Calculations on a 2D sheet of skippenite (Bi2Se2Te) (R-3m) (1L) with HSE06@PBE yield a calculated band gap of 1.67 eV. In the lab, bulk Bi2Se2Te (alloy, R-3m) shows a band gap of 0.25 eV (ARPES at 10-80 K). Calculations on TaIrS4 (Pmn2_1) with PBE0@PBE (remark: doubtful: the step to a band edge, which was taken from another method's bands, may not hold here) yield a calculated band gap of 1.69 eV. With PBE+D3(BJ), we obtain for a 2D sheet of CaCdBr4 (C2/m) (1L) a calculated band gap of 3.40 eV. With DFT-LDA, we obtain for Al4Sb2AsP (P-42m) a calculated band gap of 0.59 eV. With HSE, we obtain for CsCl-type cesium iodide(110) surface (Pm-3m) (13.2 Å thick layer) a calculated band gap of 4.28 eV. When bulk CsI (Pm-3m) is measured, the band gap is 6.2 eV. Calculations on CGeSi4(010) surface (Imm2) (5.4 Å thick layer) with GGA-PBE yield a calculated band gap of 0.00 eV. Calculations on K2PtC2(11-20) surface (P-3m1) (5.2 Å thick layer) with HSE06@PBE yield a calculated band gap of 1.41 eV. Calculations on the (0001) surface of rhombohedral Sb (R-3m) (7.4 Å film) with DFT-LDA yield a calculated band gap of 0.00 eV. Experiment gives bulk Sb (amorphous) a band gap of 0.1 eV. Calculations on AuInSn (C2/m) with r²SCAN yield a calculated band gap of 0.00 eV. With GGA-PBE, we obtain for PdCdO3(010) surface (Cc) (14.2 Å thick layer) a calculated band gap of 0.00 eV. With GGA-PBEsol, we obtain for PdAl(001) surface (P2_13) (9.8 Å thick layer) a calculated band gap of 0.00 eV. With PBE0@PBE, we obtain for a sheet of SiGeAsP a calculated band gap of 2.92 eV.